Si2CN4 (#7), Ge-for-N substitution (3-fold site), 1 out of 16
functional: DFT (PBEsol)
net spin moment of the cell: 1 μB
largest spin moment on one atom: 0.196 μB

WMoC2 (Imm2), (100) surface, 7.2 Å film
functional: PET-MAD-S 1.6 (machine-learned potential)
surface energy: 3.75 J/m²

Ge2Te3(11-20) surface (#166), film 4.1 angstroms in thickness
functional: DFT (PBEsol)
surface energy: 0.34 J/m²

Hg6SeTe5 (#3), neutral Te-on-Hg antisite (site 2 of 4), 24-atom supercell, elemental reference states
functional: HSE06 hybrid DFT
remark: doubtful: it includes the strain energy of another functional's geometry
formation energy: 1.83 eV

LaScPt2Ge2 (#164)
functional: WC
remark: doubtful: it includes the strain energy of another functional's geometry
formation energy: -1.12 eV per atom

Ba2PdAg3Sb4 (#115), Pb-for-Ag substitution (4-fold site), 1 out of 12
functional: rev-vdW-DF2
remark: doubtful: it includes the strain energy of another functional's geometry
substitution energy: 0.94 eV

In3Al2P5 (C2/m)
functional: PET-MAD-S 1.6 (machine-learned potential)
volume: 18.8 Å³ per atom

β-CuCNS (#186), Bi-for-S substitution, 1 out of 8
functional: BLYP
calculated widest gap near the Fermi level: 1.228 eV
calculated gap between filled and empty levels: 0.000 eV
measured: undoped CuCNS (P63mc): band gap = 3.6 eV

Heusler TiCu2Al, W-for-Cu substitution, 1 out of 16
functional: r2SCAN meta-GGA
density of states within about 0.4 eV of the Fermi level: 0.409 states/eV per atom

WTi2O6(10-10) surface (#162), film 4.3 angstroms in thickness
functional: HSE06 hybrid DFT
ionization potential: 3.28 eV

Ti6CoSb2 (#189), neutral Sb-site vacancy, 27-atom supercell, elemental reference states
functional: r2SCAN meta-GGA
formation energy: 4.01 eV

MnFe2Ni (P4mm), (110) surface, 6.9 Å film
functional: DFT (PBEsol)
remark: doubtful
net magnetic moment: 1.25 μB per atom

Ca3STe2 (P63/mmc), (10-10) surface, 3.7 Å film
functional: DFT (PBEsol)
ionization potential: 3.73 eV

Zr5Te6 (P-3m1), Nb substituting for Zr (site 1 of 4), 1 in 15
functional: r2SCAN meta-GGA
substitution energy: 1.66 eV

VFe4AlSi2(11-20) surface (#166), film 5.9 angstroms in thickness
functional: r2SCAN meta-GGA
work function: 4.85 eV

ordered HfSe1.5Te0.5 (#12), neutral interstitial O, supercell of 24 atoms
functional: r2SCAN+D3(BJ)
density of states within about 0.4 eV of the Fermi level: 0.055 states/eV per atom

Ba2Sr2SnS5 (#8)
functional: SCAN
hole mass (harmonic mean over directions): 0.434 m_e
median energy of the optical transitions: 5.025 eV

YbTl3, slab model of the (111) surface, roughly 8 Å in thickness, outermost Tl sites occupied by Pb
functional: DFT (PBEsol)
mean distance to the nearest neighbour: 3.322 Å
height between the outermost atoms: 5.649 Å
distance from a replaced site to the nearest atom of the rest of the film: 3.329 Å

NaTi5Se8 (C2/m), neutral Se vacancy (site 3 of 4), 28-atom cell
functional: MS0
density of states within about 0.4 eV of the Fermi level: 0.639 states/eV per atom

Sr4Ti4O11 (#25), P-for-O substitution (site 1 of 5), 1 out of 22
functional: DFT (PBEsol)
remark: doubtful
substitution energy: 5.54 eV

Ti4MnSe8(001) surface (#216), film 10.4 angstroms in thickness
functional: DFT (PBEsol)
net magnetic moment: 0.34 μB per atom

ordered AgCl0.5Br0.5 (#122)
functional: PET-MAD-S 1.6 (machine-learned potential)
volume: 28.6 Å³ per atom

HfSnTe4 (Cmc21), neutral Hf vacancy, 36-atom cell, from the pure elements
functional: rVV10
formation energy: 3.26 eV

CsICl6 (#166)
functional: DFT (PBEsol)
remark: doubtful
mean electron effective mass: 0.71 electron masses